crystal; space group; system; functional; remark; result; experiment
trigonal NbWMn4; P-3m1, no. 164; under biaxial strain of +3% in the (0001) plane; HSE; doubtful: the average over energy may be far from the value at the Fermi level itself, and can even change the other way; DOS near EF (about ±0.4 eV) 0.888 states/eV per atom; -
tetragonal ordered ZnS0.375Se0.5Te0.125; P4/mmm, no. 123; -; r²SCAN; doubtful; DOS near EF (about ±0.4 eV) 0.195 states/eV per atom; -
rhombohedral PtNi3S6; R32, no. 155; -; HSE03; -; DOS near EF (about ±0.4 eV) 0.465 states/eV per atom; -
tetragonal ZrGe5As8; I-4, no. 82; -; revTPSS; -; DOS near EF (about ±0.4 eV) 0.329 states/eV per atom; -
monoclinic TaNi7; C2/m, no. 12; AFM stacking of FM (010) layers; r²SCAN; -; "DOS near EF (about ±0.4 eV) 1.270 states/eV per atom; largest atomic spin magnetic moment 0.470 μ_B; total energy relative to the FM-initialised calculation 11.12 meV per Ni atom"; -
Cr2MoVN4; P3m1; P3m1 order with 4% unlike pairs; WC; -; DOS near EF (about ±0.4 eV) 0.565 states/eV per atom; -
Zr4TaGe3; I4/mcm; -; GGA-PBEsol; -; DOS near EF (about ±0.4 eV) 0.661 states/eV per atom; -
orthorhombic SrCu2O3; Pmmn, no. 59; under 5 GPa; r²SCAN; -; DOS near EF (about ±0.4 eV) 0.293 states/eV per atom; -
tetragonal TaNb2Mo3; I4/mmm, no. 139; -; optB88-vdW; -; DOS near EF (about ±0.4 eV) 0.692 states/eV per atom; -
hexagonal Sc5Sn3; P63/mcm, no. 193; -; r²SCAN; -; DOS near EF (about ±0.4 eV) 0.667 states/eV per atom; -
rhombohedral Sr3In2O4Te2; R-3m, no. 166; under 6 GPa; HSE12; -; DOS near EF (about ±0.4 eV) 0.223 states/eV per atom; -
Mo6W5Ru; Immm; -; r²SCAN; -; DOS near EF (about ±0.4 eV) 0.726 states/eV per atom; -
monoclinic Pu (plutonium); P21/m, no. 11; -; PBEsol+SOC; doubtful; "DOS near EF (about ±0.4 eV) 2.214 states/eV per atom; largest atomic spin magnetic moment 0.819 μ_B; maximum absolute local orbital moment 0.395 μ_B"; -
Cu6MoO8; Pm-3; -3.6% uniaxial strain along [110], other dimensions held; r²SCAN; -; "DOS near EF (about ±0.4 eV) 0.720 states/eV per atom; uniaxial stress (tension positive) -7.274 GPa"; -
monoclinic Ta2WSnS8; Cm, no. 8; under 4 GPa; r²SCAN+D3(BJ); -; DOS near EF (about ±0.4 eV) 0.327 states/eV per atom; -
orthorhombic TiNbW2Al12; Pmmm, no. 47; uniaxially strained by +0.5% along [100]; HSE; -; DOS near EF (about ±0.4 eV) 0.246 states/eV per atom; -
monoclinic La4FeCuCo2Ge8; Cm, no. 8; under 2.5 GPa; DFT-LDA; -; DOS near EF (about ±0.4 eV) 0.582 states/eV per atom; -
trigonal Ba2SrAl2SnO9; P-3m1, no. 164; under biaxial strain of +0.75% in the (0001) plane; GGA-PBEsol; -; "DOS near EF (about ±0.4 eV) 0.701 states/eV per atom; strain energy 1.050 meV per atom; direction-averaged in-plane stress σip (positive for tension) 2.129 GPa"; -
cubic Fe8Co4PbGe3; P-43m, no. 215; -; HSE; -; "DOS near EF (about ±0.4 eV) 0.332 states/eV per atom; spin polarisation near the Fermi level -35.18 %; largest atomic spin magnetic moment 3.237 μ_B"; -
tetragonal Sn4NO; I41md, no. 109; -; HSE; -; DOS near EF (about ±0.4 eV) 0.303 states/eV per atom; -
Co2B; Fddd; spins alternating (100) planes; vdW-DF2; -; "DOS near EF (about ±0.4 eV) 1.202 states/eV per atom; largest atomic spin magnetic moment 1.078 μ_B"; Co2B (tetragonal CuAl2-type, I4/mcm): ordered moment 0.8 μB (for Co)
orthorhombic ordered Sc4As0.5P0.5Bi3; Immm, no. 71; under biaxial strain of +0.5% in the (100) plane; DFT-LDA; -; DOS near EF (about ±0.4 eV) 0.287 states/eV per atom; -
CmPd3; Pm-3m; -; PBEsol+SOC; -; "DOS near EF (about ±0.4 eV) 0.748 states/eV per atom; largest atomic spin magnetic moment 6.405 μ_B; maximum absolute local orbital moment 0.048 μ_B"; -
trigonal Ga6N3PAs2; P3m1, no. 156; -; DFT-LDA; -; DOS near EF (about ±0.4 eV) 0.089 states/eV per atom; -
Zr4Ta2SiC4; C2/m; at 4 GPa; vdW-DF-cx; -; DOS near EF (about ±0.4 eV) 0.334 states/eV per atom; -
monoclinic Ti5Mo3C2N2; C2, no. 5; under +6.75% shear between [100] and [010]; HSE; -; DOS near EF (about ±0.4 eV) 0.370 states/eV per atom; -
tetragonal HfPd9Ga2; P4/mmm, no. 123; -; DFT-LDA; -; DOS near EF (about ±0.4 eV) 0.587 states/eV per atom; -
trigonal ZrSnPt3Se10; P3m1, no. 156; (0001) biaxial strain, ε∥ = +1.6%, ε⊥ = 0; r²SCAN+rVV10+SOC; -; DOS near EF (about ±0.4 eV) 0.159 states/eV per atom; -
orthorhombic VAu2; Cmcm, no. 63; -; MS-PBEl; doubtful: the cells may differ in a second way, such as a distortion that only some of them made, so their differences needn't come from the stated change; DOS near EF (about ±0.4 eV) 0.522 states/eV per atom; -
orthorhombic CoCu4Al7; Cmm2, no. 35; under 16 GPa; SCAN; -; DOS near EF (about ±0.4 eV) 0.351 states/eV per atom; -
monoclinic VPtSe2Te2; Cm, no. 8; ↑↑↓ spin order; HSE06+D3(BJ); -; "DOS near EF (about ±0.4 eV) 0.203 states/eV per atom; spin polarisation near the Fermi level 3.61 %; largest atomic spin magnetic moment 1.284 μ_B; total energy difference ΔE relative to the FM-initialised state 34.08 meV per V atom"; -
HfAgF6; I4/mmm; -; r²SCAN-L; -; DOS near EF (about ±0.4 eV) 0.537 states/eV per atom; -